Computed values

r2SCAN run on Fe2CoNi9 in P4/mmm finished: net magnetic moment = 1.21 μB/atom
r2SCAN run on Pd4NiAuIn6 in I4/mmm finished: density = 10.83 g/cm³, mean distance to the nearest neighbour = 2.791 Å, lattice constant a = 4.651 Å, lattice constant c = 19.42 Å, mean distance from the Au site to its 8 nearest neighbours = 2.836 Å
rVV10 run on Na2H11PO8 in Pmn21 finished: volume = 9.5 Å³/atom; vs experimental value: volume 9.72 Å³/atom (diffraction)
r2SCAN run on RhIrFe2Hf4 in P4/mmm (remark: doubtful: it includes the strain energy of another functional's geometry) finished: formation energy = -0.58 eV/atom
PBEsol run on TaTi2C in P63/mmc finished: formation energy = -0.45 eV/atom
MACE-MPA-0 (machine-learned potential) run on Co5Al4 in I4/mmm, -3% biaxial strain in the (001) plane finished: energy relative to the unstrained cell = 14.96 meV/atom, mean in-plane stress, positive in tension = -6.890 GPa
LDA run on Pt2Ta2HfS10 in C2/m, +1.5% biaxial strain parallel to (001) finished: density of states within about 0.4 eV of the Fermi level = 0.311 states/eV per atom
PBEsol run on Ga6Pt2Mo2Nb in Cm finished: volume = 15.2 Å³/atom